DFT results

Ba₂O₆SnTi [Fm3̄m], (001) in-plane biaxial strain of +1% | PBE0 | theoretical E_gap: 4.84 eV
InPS₄ [I4̄], (001) in-plane biaxial strain of +1% | RPBE+D3(BJ) | theoretical E_gap: 2.40 eV [experimental value: unstrained InPS4 (I-4): band gap = 3.44 eV]
CoSi₄Ti [Amm2] | PBEsol | theoretical E_gap: 0.00 eV
Mo₂W [Fmmm], (100) in-plane biaxial strain of +1% | PBE | theoretical E_gap: 0.00 eV
akimotoite (MgSiO3) [R-3], +3% biaxial strain in the (0001) plane, other dimensions held | HSE06+D3(BJ)-ATM | theoretical E_gap: 7.05 eV [experimental value: unstrained MgSiO3 (enstatite, Pbca): band gap = 8.8 eV (300 K, normal-incidence specular reflectance)]
wurtzite MgTe [P63mc] | RPBE | theoretical E_gap: 2.54 eV [experimental value: band gap = 3.49 eV (β, wurtzite, direct)]
ordered GeS₀.₂₅Se₀.₇₅ [Pmc2₁], -3% [100] uniaxial strain, lateral dimensions fixed | LDA | theoretical E_gap: 0.42 eV [experimental value: GeS0.25Se0.75 (alloy, Pnma): band gap = 1.27 eV (nanostructure, diffuse reflectance)]
ordered Ba₀.₅Ca₀.₅HfO₃ [P4/mmm] | LDA | theoretical E_gap: 3.51 eV
ordered In₀.₅GaAl₀.₅O₃ [R3] | r2SCAN | theoretical E_gap: 3.35 eV
AgNi₃ [Cmmm] | LDA | theoretical E_gap: 0.00 eV
NbO₃Rb [P4mm] | PBEsol | theoretical E_gap: 1.64 eV
W2MoReTe8 [Pm], -0.8% uniaxial strain along [100] | PBE | theoretical E_gap: 0.00 eV
α-cristobalite O₂Si, +2% [110] uniaxial strain, lateral dimensions fixed | PBE | theoretical E_gap: 5.45 eV [experimental value: unstrained O2Si (quartz, P3121): band gap = 9.0 eV (approximate)]
IMgS₂Sc [I4̄m2] | LDA (VWN) | theoretical E_gap: 1.93 eV
AlGaInP₃ [Imm2] | HSE06@PBE | theoretical E_gap: 2.22 eV
AlNi [Cmcm] | PBEsol | theoretical E_gap: 0.00 eV [experimental value: AlNi (CsCl structure, Pm-3m): band gap = 0 eV (metallic, no gap)]
SnSi2Ge3 [Cm] | r2SCAN | theoretical E_gap: 0.42 eV
GeSb₂Te₄, sheet, +1% equibiaxial in-plane strain | LDA | theoretical E_gap: 0.16 eV
ordered In₀.₂₅Ga₀.₇₅As₀.₅Sb₀.₅ [Pm], (001) in-plane biaxial strain of -2% | PBE | theoretical E_gap: 0.00 eV
Na₃O₃Sb [I4̄3m], P = 3 GPa | HSE06@PBE | theoretical E_gap: 4.06 eV
Co₂Rh₂Ru₂TaTi [Pmmm], (001) in-plane biaxial strain of -1.2% | optB88-vdW | theoretical E_gap: 0.00 eV
ordered CsCdSbSe₀.₅S₂.₅ [Cm] | HSE06@PBE | theoretical E_gap: 1.84 eV
NbSi₂Ti [Pmmm] | SCAN | theoretical E_gap: 0.00 eV
ordered CuS₀.₅Te₀.₅ [P3m1] | r2SCAN | theoretical E_gap: 0.00 eV
O₆Pb₂ScTa [Pmm2] | HSEsol | theoretical E_gap: 3.44 eV
AuBiS₄ [P2/m] | PBE | theoretical E_gap: 0.00 eV
AgAl₅Se₈ [F4̄3m] | mBJ | theoretical E_gap: 1.00 eV
AgCl₆Cs₂Y [Fm3̄m] | PBE | theoretical E_gap: 3.70 eV
ZrGeSi2O8 [C2/m], +1.6% biaxial strain in the (001) plane | LDA | theoretical E_gap: 2.79 eV
AlB₃N₄ [Imm2], P = 4 GPa | PBE0 | theoretical E_gap: 4.19 eV
InGaAl2O6 [R3], +1% uniaxial strain along [0001] | vdW-DF-cx | theoretical E_gap: 3.24 eV
ordered Sn₀.₅Ge₀.₅Si₂N₄ [Pm], (001) in-plane biaxial strain of -1.5% | HSE06@PBE | theoretical E_gap: 4.10 eV